DFT results

As measured, ZnSiO3 (C2/c) has a volume of 11.05 Å³/atom (diffraction). r²SCAN gives ZnSiO3 (space group Pnma) a cell volume per atom of 8.3 Å³ per atom.
HSE gives ZrSSe (space group Pnma, no. 62) a formation enthalpy of -1.56 eV/atom.
r2SCAN+SOC gives the (110) NbW4Mo surface (space group Amm2, no. 38) (7.8 Å thin film) (remark: doubtful: it includes the strain energy of another functional's geometry) a surface formation energy of 3.59 J m-2.
GGA-PBEsol gives Ir-site Co in Mg6IrBi2 (space group P31m, no. 157) (1/6 substitution) (remark: doubtful) a net μ_spin per cell of 0.435 μB.